Simulation summary

We ran hybrid DFT (HSE06) on a two-dimensional structure of rhombohedral diantimony triselenide (space group R-3m) (2 layers) (remark: doubtful: the step to a band edge, which was taken from another method's bands, may not hold here) and found that its VBM depth below vacuum is 5.34 eV. Experiment gives Sb2Se3 (orthorhombic, Pbnm setting, Pnma) an ionisation energy of 5.13 eV ((100) face, XPS valence band edge and secondary electron cut-off).
We ran PET-OMat-S (machine-learned potential) on ordered NiGe0.5Si0.5 (space group Pmc2_1) and found that its V/N is 12.9 Å3/atom.
When tetragonal perovskite strontium hafnium oxide is calculated with DFT (PBEsol), the unit cell dimension a is 5.698 Å, the lattice constant c is 8.243 Å, the density is 7.796 g/cc, the nearest-neighbor distance averaged over all atoms is 2.167 Å and the minimum interatomic distance is 2.061 Å. In experiments on SrHfO3 (orthorhombic perovskite, Pnma), the density is 7.6 g/cm³.
When nickel monohydride (NiH) (space group Fm-3m) is calculated with DFT (PBE), the E_form is -0.04 eV per atom. Experiment gives it a formation enthalpy of -4.4 kJ/mol.
When a neutral vacancy in body-centered cubic wolfram (32-atom cell) is calculated with revTPSS, the near-Fermi-level density of states (DOS, window half-width ≈ 0.4 eV) is 0.469 states/eV per atom.
We ran MACE-MPA-0 (machine-learned potential) on HfTeSe (space group P3m1) (remark: doubtful: it includes the strain energy of another functional's geometry) and found that its HfSe2–HfTe2 mixing energy (P-3m1 endmembers as reference) is 4.424 meV/atom.
We ran DFT (PBEsol) on Sc substituting for Sn in SnOS (space group P213) (1 in 8) and found that its net μ_spin per cell is 0.923 μ_B and its maximum local spin moment is 0.066 μ_B.
We ran r2SCAN+D3(BJ) on a two-dimensional structure of HfZrTiS6 (space group R3) (1 layer) and found that its CBM depth below vacuum is 5.47 eV.
We ran DFT (PBE) on a film, in (11-20) orientation, of ordered InP0.5Sb0.5 (about 9 Å thick ({110} on the underlying cubic axes)) and found that its calculated band gap is 0.86 eV.
When the (110) surface of MgZnO2 (space group P4/mmm) (8.5 Å film) is calculated with HSE06@PBE, the calculated band gap is 2.98 eV. When Mg0.5Zn0.5O (alloy) is measured, the band gap is 4.5 eV (film).
We ran DFT (r2SCAN) on the (0001) surface of gallium monoarsenide (GaAs) (space group R-3m) (6.7 Å film) and found that its VBM depth below vacuum is 4.74 eV. Experimentally, GaAs (F-43m) has an ionisation energy of 5.56 eV.
We ran DFT (LDA) on the (100) surface of CaPd2Ge2 (space group I4/mmm) (6.4 Å film) and found that its work function φ is 4.18 eV.
We ran HSE06@PBE on Mo2Te3S (space group Cm) and found that its calculated band gap is 1.04 eV.
We ran DFT (PBEsol) on the (11-20) surface of K5Cl3Br2 (space group R-3m) (4.5 Å film) and found that its specific surface energy is 0.23 J/m2.
When Br substituting for Cl in rock-salt AgCl (space group Fm-3m) (1 in 16) is calculated with HSE06@PBE, the calculated largest E_g near the Fermi energy is 2.267 eV and the calculated highest occupied to lowest unoccupied eigenvalue gap is 2.267 eV. In the lab, undoped AgCl (Fm-3m) shows a band gap of 3.2 eV (298 K).
We ran DFT (PBE) on M'-yttrium orthotantalate (space group P2/c) and found that its mean Ta–neighbor distance (6 nearest neighbors) is 2.031 Å.